First-principles data

At the MACE-MPA-0 (machine-learned potential) level, B2 AlIr (-3% uniaxial strain along [111]) shows an average volume per atom of 13.5 Å^3/atom. According to r2SCAN, monoclinic sodium carbonate (+2% biaxial strain in the (010) plane) has an average volume per atom of 11.5 Å^3/atom. When unstrained Na2CO3 (C2/m) is measured, the volume is 11.52 Å³/atom (diffraction). At the PBEsol level, AlGa$_{2}$N$_{4}$Y (space group I$\bar{4}$, #82) (+0.8% uniaxial strain along [001]) shows an average volume per atom of 12.6 Å^3/atom. According to PBE, Co$_{2}$Fe$_{3}$Ni (space group Cmmm, #65) has an average volume per atom of 11.5 Å^3/atom. At the rev-vdW-DF2 level, Ge3Ga2Te6 (space group R3m) (+1% biaxial strain in the (0001) plane) shows an average volume per atom of 27.5 Å^3/atom. According to EAM (force field), AgAu$_{2}$ (space group Cmcm, #63) (+0.5% biaxial strain in the (001) plane) has an average volume per atom of 16.8 Å^3/atom. According to PBE, HfNbSi$_{4}$Ti$_{2}$ (space group Pmmm, #47) (-2.4% biaxial strain in the (001) plane) has an average volume per atom of 15.4 Å^3/atom. According to PBEsol, Al$_{2}$N$_{7}$Sc$_{3}$Y$_{2}$ (space group R3m, #160) (-0.5% biaxial strain in the (0001) plane) has an average volume per atom of 11.2 Å^3/atom. According to PBEsol, thallium indium disulfide-III has an average volume per atom of 23.3 Å^3/atom. In experiments on TlInS2 (P63/mmc), the volume is 23.43 Å³/atom (diffraction). According to PBEsol, CoMo$_{2}$PdSi$_{2}$ (space group R$\bar{3}$m, #166) has an average volume per atom of 15.5 Å^3/atom. At the SevenNet-0 (machine-learned potential) level, Zn4As2S (space group P3m1) shows an average volume per atom of 23.5 Å^3/atom. According to PBE, YF$_{3}$ (yttrium fluoride) (space group Pm$\bar{3}$m, #221) has an average volume per atom of 20.9 Å^3/atom. When YF3 (Pnma) is measured, the volume is 11.96 Å³/atom (diffraction).